Simulation summary

hexagonal GaS, initial symmetry P63/mmc by rev-vdW-DF2 => volume 21.8 Å^3/atom; vs experiment: volume 21.57 Å³/atom (diffraction)
AlIn3PSb3 (Amm2, #38) by r2SCAN+SOC => volume 31.2 Å^3/atom
Ir3Zr2Mg (P4/mmm, #123) by PBEsol => volume 16.7 Å^3/atom
C15 Co2Ta by PBEsol => volume 12.2 Å^3/atom; vs experiment: volume 12.59 Å³/atom (diffraction)